1. Ga4Al3N4As3 (Imm2): PET-OMat-S (machine-learned potential) cell volume per atom 15.5 A^3/atom
2. Pb2Ti3O8 (C2/m): DFT-PBEsol cell volume per atom 13.5 A^3/atom
3. Zr3NiO (Cmcm): DFT-r2SCAN cell volume per atom 16.0 A^3/atom
4. CaCd2P2 (P-3m1): PBEsol+D3(BJ) cell volume per atom 20.9 A^3/atom; vs experimental value: volume 22.28 Å³/atom (diffraction)
5. L12 TiCo3 (Pm-3m): DFT-r2SCAN (remark: doubtful) cell volume per atom 11.5 A^3/atom; vs experimental value: volume 11.80 Å³/atom (diffraction)
6. IrNiSi4 (R-3m): DFT-PBEsol cell volume per atom 14.2 A^3/atom
7. HgZn3S2Se2 (Pmm2): HSE12s cell volume per atom 22.9 A^3/atom
8. TiTaWCo (F-43m): TM cell volume per atom 14.9 A^3/atom
9. Zr2ScN (P63/mmc): SevenNet-0 (machine-learned potential) cell volume per atom 18.8 A^3/atom
10. Ag2HgSnS2Se2 (P1), P1 ordering, 67% unlike pairs: MACE-MPA-0 (machine-learned potential) cell volume per atom 27.4 A^3/atom
11. NaAgGa2S4 (I-42m): DFT-PBEsol cell volume per atom 22.0 A^3/atom
12. A15 Fe (Pm-3n): PET-OMat-S (machine-learned potential) cell volume per atom 11.6 A^3/atom; vs experimental value: Fe (Im-3m): volume 11.64 Å³/atom (10 K, diffraction)
13. LaZn2In (Pmma): DFT-PBEsol cell volume per atom 21.5 A^3/atom
14. VMoSi3C5 (P3m1): DFT-r2SCAN cell volume per atom 11.0 A^3/atom
15. alpha-PbO2 (Pbcn): PET-OMAD-S (machine-learned potential) cell volume per atom 13.8 A^3/atom; vs experimental value: volume 13.49 Å³/atom (diffraction)
16. CaAgAsS4 (I-4), I-4 ordering, 100% unlike pairs: DFT-r2SCAN cell volume per atom 27.6 A^3/atom
17. Nb4SSe6Te (Cm): rev-vdW-DF2 cell volume per atom 22.4 A^3/atom
18. ZrTi6C2N5 (Cm), uniaxial strain ∥ [010]: -1%: DFT-PBEsol cell volume per atom 9.8 A^3/atom
19. Cu (Fm-3m): DFT-PBEsol cell volume per atom 11.3 A^3/atom; vs experimental value: volume 11.81 Å³/atom (diffraction)
20. Ta3Nb2Fe (Cmmm), antiferromagnetic order between adjacent (110) planes: DFT-r2SCAN cell volume per atom 16.9 A^3/atom
21. BeCd6S7 (R3): DFT-r2SCAN cell volume per atom 23.4 A^3/atom
22. SrIrNi (Imma): DFT-r2SCAN cell volume per atom 17.8 A^3/atom
23. Sc2CrCu9 (P4/mmm): DFT-PBEsol cell volume per atom 13.4 A^3/atom
24. V4CrMn (P4/mmm): DFT-r2SCAN cell volume per atom 12.3 A^3/atom